Compound, Symmetry, Case, Theory, Remark, Calculated band gap [eV], measured
FeTa₂W, "Fm3̄m, No. 225", -, r2SCAN, -, 0.00, -
CaO₆V₂, "C2/m, No. 12", -, G0W0 with spin-orbit coupling, -, 4.34, -
O₆Sb₂Sr, "R32, No. 155", -, HSE06, -, 2.07, "O6Sb2Sr (P-31m): band gap = 5.0 eV (powder, optical)"
AgCa₂Cl₅, "Cm, No. 8", -, HSE06, -, 5.11, -
KMgO₄P, "Pna2₁, No. 33", -, r²SCAN+rVV10, -, 5.18, -
Be₂H₈K₂Sr, "R3̄m, No. 166", -, HSE06, -, 5.53, -
S₃SeSnSr₃, "Pmn2₁, No. 31", -, HSE06, -, 0.81, -
AlOs₂Y₂, "P4/mbm, No. 127", spin-restricted, r2SCAN, -, 0.00, -
Rb2NbO3F, Cm, -, r2SCAN, -, 2.36, -
IKO₃, "I4̄2m, No. 121", -, HSE06, -, 4.18, "IKO3 (P1): optical gap = 4.02 eV (single crystal, 298 K, optical absorption edge)"
AsLi, "P2₁2₁2₁, No. 19", -, HSE06, -, 1.35, -
Ba₂Ge₅Pd₃, "Ibam, No. 72", -, r2SCAN, -, 0.00, -
LiNdTi2O6, Pmc21, -, HSE06, 4f levels left out, 4.72, -
CdLiNaO₂, "P3m1, No. 156", -, DD-r²SCANH with spin-orbit coupling, -, 3.50, -
H₃Na₃O₂, "Imm2, No. 44", -, PBEsol, -, 4.18, -
MgRhSn, "F4̄3m, No. 216", -, r2SCAN, -, 0.00, -
B₂GeO₆Ra, "R3̄, No. 148", -, r2SCAN, -, 4.71, -
As₄CaZn, "I4₁/a, No. 88", -, r2SCAN, -, 0.93, -
AuH₃Mg₃Pt₂, "Pmmm, No. 47", -, r2SCAN, -, 0.00, -
BiBr₂Cl, "C2/m, No. 12", -, r²SCAN+rVV10, -, 3.12, -
GeBr2, P-3m1, -, HSE06, -, 2.95, -
Na₂Se₄TaTl, "Fmm2, No. 42", -, HSE06, -, 2.60, -
F₃SeTa, "Cmc2₁, No. 36", -, HSE06, -, 2.80, -
ScCo2B2, I4/mmm, -, r2SCAN, -, 0.00, -
InLiSnTe₄, "I4̄, No. 82", -, HSE06, -, 1.59, -
I₂SeY₂, "P3̄m1, No. 164", -, r²SCAN+rVV10, -, 0.00, -
B₄BaO₇, "R3̄, No. 148", -, HSE06, -, 6.14, -
MgO₆Sb₂, "P3̄1m, No. 162", -, HSE06, -, 4.27, "MgO6Sb2 (P42/mnm): optical gap = 4.3 eV (powder, optical)"
Pa2CuSi3, P-6m2, -, r2SCAN, -, 0.00, -
Al₂Ga₃O₁₂Sc₃, "Ia3̄d, No. 230", -, PBEsol, -, 3.91, -
NaO₆VW, "P1̄, No. 2", -, HSE06, -, 4.45, -
AlCdSbTe, "P3m1, No. 156", -, DD-r²SCANH with spin-orbit coupling, -, 1.72, -